First-principles data

Ge5Si [I-4m2], -0.8% biaxial strain in the (001) plane | Tersoff (force field) | V/N: 21.9 Å^3/atom
SrMg2Y [Fm-3m] | rMS-RPBEl | V/N: 32.7 Å^3/atom
NaInCl4 (sodium tetrachloroindate) [I-4] | HSE06 hybrid DFT (remark: doubtful: it relaxed to a cell whose proportions differ from the given one's by over 8%) | V/N: 38.8 Å^3/atom
CaNiPb [P4/nmm] | r2SCAN meta-GGA | V/N: 23.3 Å^3/atom
In2GaAl3Sb6 [P-4m2] | r2SCAN+SOC | V/N: 31.1 Å^3/atom
γ-SrRh2As2, +3.6% uniaxial strain along [001] | AM05 | V/N: 19.6 Å^3/atom
Au2CrO2 [P-3m1], +1% biaxial strain in the (0001) plane | r2SCAN meta-GGA | V/N: 13.2 Å^3/atom
CdScAu2Si2 [P-6m2] | DFT-LDA | V/N: 17.2 Å^3/atom
ScAsSe3 [P21/m] | HSE06 hybrid DFT | V/N: 24.8 Å^3/atom
Rb4ZnP2 [R-3m] | r2SCAN meta-GGA | V/N: 38.4 Å^3/atom
Ce4Mn4SiGe3 [I4mm] | MACE-MPA-0 (machine-learned potential) | V/N: 19.4 Å^3/atom
Fe2AlSi2 [P-3m1] | optB86b-vdW | V/N: 12.4 Å^3/atom
LuInSe2 [R3m] | r2SCAN meta-GGA | V/N: 27.6 Å^3/atom
Pd [Fm-3m], -1.6% biaxial strain in the (110) plane | DFT (PBEsol) | V/N: 14.4 Å^3/atom; vs lab value: unstrained Pd (Fm-3m): volume = 14.71 Å³/atom (diffraction)
Ti2MnRu [Fm-3m] | DFT-LDA | V/N: 13.1 Å^3/atom
GaAlAsSb [Pmm2], at 1.5 GPa | DFT (PBEsol) | V/N: 25.2 Å^3/atom
ZrWV4 [F-43m] | MACE-MPA-0 (machine-learned potential) | V/N: 15.3 Å^3/atom
ZrVNb2N4 [P3m1] | rVV10 | V/N: 10.9 Å^3/atom
Ra2AuInO4 [P4/mmm], +1.5% biaxial strain in the (110) plane | DFT (PBEsol) | V/N: 19.1 Å^3/atom
Ga2PAs [P3m1], +0.5% biaxial strain in the (0001) plane | r2SCAN meta-GGA | V/N: 21.6 Å^3/atom
In3GaAs4 [P-4m2] | HSEsol | V/N: 26.2 Å^3/atom
CuNi2Al3 [P4/mmm] | DFT (PBEsol) | V/N: 12.1 Å^3/atom
D022 TaAl3 [I4/mmm] | PET-OMat-S (machine-learned potential) | V/N: 16.0 Å^3/atom; vs lab value: volume = 15.75 Å³/atom (293 K, diffraction)
wurtzite SiGe | HSE06 hybrid DFT | V/N: 21.4 Å^3/atom